Task: estimate the revPBE result for Si.
Answer: effective isotropic shear modulus μ 62.1 GPa, isotropic modulus of elasticity E 150 GPa, polycrystalline Poisson's ratio ν 0.209, elastic tensor component C11 150 GPa, elastic tensor component C12 54.0 GPa and elastic tensor component C13 54.0 GPa
Measurements on it find a shear modulus of 65 GPa, a Young's modulus of 163 GPa, a Poisson's ratio of 0.279, a C11 of 165.78 GPa (single crystal, 298 K), a C12 of 63 GPa (single crystal) and a C13 of 63.9 GPa (single crystal, literature standard; sample axes, axes 1 and 2 not cube axes).

Task: estimate the DFT-PBE result for stibnite Sb2S3.
Answer: effective isotropic shear modulus μ 8.30 GPa, isotropic modulus of elasticity E 21.2 GPa, polycrystalline Poisson's ratio ν 0.278, elastic tensor component C11 11.5 GPa, elastic tensor component C12 8.0 GPa and elastic tensor component C13 7.1 GPa

Task: estimate the OFR2 result for erlichmanite (OsS2).
Answer: heat of formation -0.46 eV/atom
Measurements on it find a formation enthalpy of -34.9 kcal/mol (298 K).

Task: estimate the DFT-HSE06 result for Rb5Li6B11O22 (space group C2) (on the r2SCAN structure).
Answer: theoretical direct gap E_g^dir 6.25 eV

Task: estimate the r²SCAN0 result for alpha-Fe2O3.
Answer: atomic volume 9.9 Å^3/atom
In experiments on Fe2O3 (R-3c), the volume is 10.04 Å³/atom (diffraction).

Task: estimate the vdW-DF3-opt2 result for rock-salt EuSe (space group Fm-3m) (remark: without LO-TO splitting).
Answer: top zone-centre optical mode 147 cm⁻¹
In the lab, it shows a zone-centre TO phonon of 127.8 cm⁻¹ (cubic, 300 K, IR measurement).

Task: estimate the HSE06+D3 result for FeB-type TiSi (space group Pnma).
Answer: heat of formation -0.94 eV/atom
In the lab, TiSi (Pnma) shows a formation enthalpy of -145 kJ/mol (direct reaction calorimetry).

Q: What does BLYP give for rock-salt SrO (space group Fm-3m)?
A: The heat of formation is -2.89 eV/atom.
Experiment gives it a formation enthalpy of -592 kJ/mol (298 K, Kubaschewski thermochemical tables).